First-principles data

Within DFT-r2SCAN, ScCu3Ga2O6 [P-3m1] (remark: doubtful: two programs disagree under PBEsol) is found to have a phonon thermal conductivity along the c-axis at 300 K of 22.90 W/m·K.
When AgInTe2 (chalcopyrite, I-42d) is measured, the thermal conductivity is 0.015 W/(cm K). Within DFT-PBEsol, AgInTe2 [R3m] (remark: doubtful; metallic, and in good metals electrons carry most of the heat; the lattice part leaves out scattering by electrons, so may be too high) is found to have a phonon thermal conductivity along the c-axis at 300 K of 1.548 W/m·K.
CdGa4P4S [R3m] was studied in DFT-PBEsol (remark: doubtful), where its phonon thermal conductivity along the c-axis at 300 K equals 9.622 W/m·K.
In6PAs5 [P-4m2] was studied in DFT-PBEsol (remark: doubtful: two programs disagree under PBEsol), where its phonon thermal conductivity along the c-axis at 300 K equals 16.23 W/m·K.
Within DFT-PBEsol, AlBN2 [P-4m2] (pressurized to 7.5 GPa) (remark: doubtful: two programs disagree under PBEsol) is found to have a phonon thermal conductivity along the c-axis at 300 K of 103.4 W/m·K.
ZnCdHg2Te4 [P-42m] was studied in DFT-r2SCAN (remark: doubtful), where its phonon thermal conductivity along the c-axis at 300 K equals 0.955 W/m·K.
Within DFT-PBEsol, ZnSiN2 [R-3m] (ε_[0001] = +1.6%, uniaxial) (remark: doubtful) is found to have a phonon thermal conductivity along the c-axis at 300 K of 4.058 W/m·K.
Experimentally, GaN (P63mc) has a thermal conductivity of 2 W/(cm K), or 200 W/(m K) (single crystal, 1e+18 carriers per cm³, along c, 298 K, n-type, laser flash). Within DFT-r2SCAN, wurtzite GaN [P63mc] (remark: doubtful: two programs disagree under PBEsol) is found to have a phonon thermal conductivity along the c-axis at 300 K of 235.3 W/m·K.
alpha-PtO2 [P63mc] (biaxial ε_∥ = -1%, (0001) plane) was studied in r2SCAN+D3(BJ) (remark: doubtful), where its phonon thermal conductivity along the c-axis at 300 K equals 3.660 W/m·K.
GaAl3Sb4 [R3m] was studied in DFT-PBEsol (remark: doubtful), where its phonon thermal conductivity along the c-axis at 300 K equals 26.85 W/m·K.
Within DFT-PBEsol, Y2O2Te [I4/mmm] (pressurized to 5 GPa) (remark: doubtful) is found to have a phonon thermal conductivity along the c-axis at 300 K of 5.294 W/m·K.
Ge5Si [I-4m2] was studied in DFT-r2SCAN (remark: doubtful: two programs disagree under PBEsol), where its phonon thermal conductivity along the c-axis at 300 K equals 38.48 W/m·K.
Experiment gives SnS2 (P-3m1) a thermal conductivity of 3.45 W/(m K) (nanostructure, 16 nm, in the basal plane, 295 K, microfabricated thermoelectric measurement platform). berndtite (SnS2) [P-3m1] was studied in r2SCAN+D3(BJ) (remark: doubtful: two programs disagree under rVV10), where its phonon thermal conductivity along the c-axis at 300 K equals 2.240 W/m·K.
Within DFT-r2SCAN, Li2Ba2PAs [P-6m2] (remark: doubtful: two programs disagree under PBEsol) is found to have a phonon thermal conductivity along the c-axis at 300 K of 2.033 W/m·K.
Ag2ScAlO4 [P-3m1] (SL with (m, n) = (1, 1)) was studied in DFT-r2SCAN (remark: doubtful: two programs disagree under PBEsol), where its phonon thermal conductivity along the c-axis at 300 K equals 23.04 W/m·K.
Within DFT-r2SCAN, GeSi2 [I41/amd] (+1% uniaxial strain along [100]) (remark: doubtful: two programs disagree under PBEsol) is found to have a phonon thermal conductivity along the c-axis at 300 K of 48.32 W/m·K.